Ce2CoIn8 (P4/mmm): theory against experiment

Band gap
- calculated, DFT (PBE): 0.00 eV
- calculated, DFT (r2SCAN): 0.00 eV
- expt.: 0 eV (a metal, no gap)

Volume
- calculated, DFT (PBE): 24.35 Å³/atom
- calculated, DFT (r2SCAN): 24.13 Å³/atom
- expt.: 23.98 Å³/atom (diffraction)